Simulation summary

Calculations on SrCaAu2Ga2 (P-3m1, #164) with DFT-r2SCAN yield an average volume per atom of 23 Å3/atom.
With DFT-PBEsol, we obtain for Pb5CdSe6 (C2/m, #12) an average volume per atom of 27 Å3/atom.
With DFT-PBEsol, we obtain for CoNi2Pd4Sb (P4/mmm, #123) an average volume per atom of 14 Å3/atom.
Calculations on Bi2Sb2Ga2Te9 (C2/m, #12) with r2SCAN+rVV10 yield an average volume per atom of 32 Å3/atom.
Calculations on NaLiRaSnSe4 (I-4, #82) with DFT-r2SCAN yield an average volume per atom of 29 Å3/atom.
With DFT-PBEsol, we obtain for CaPdAs (Amm2, #38) an average volume per atom of 21 Å3/atom.
Calculations on SrPbCa2Zn2S6 (Amm2, #38) with SevenNet-0 (machine-learned potential) yield an average volume per atom of 24 Å3/atom.
Calculations on Zr5GeN8 (I-4, #82) with TM yield an average volume per atom of 11 Å3/atom.
With MACE-MPA-0 (machine-learned potential), we obtain for CdSe (Pmmn, #59) an average volume per atom of 33 Å3/atom. Experimentally, CdSe (P63mc) has a volume of 28.05 Å³/atom (diffraction).
With DFT-r2SCAN, we obtain for B2CSe (I-42d, #122) an average volume per atom of 10 Å3/atom.
With DFT-HSE06, we obtain for RhCu6Ag2 (Imm2, #44) an average volume per atom of 13 Å3/atom.
With optPBE-vdW, we obtain for HfZr2Se2Te4 (Cm, #8) an average volume per atom of 30 Å3/atom.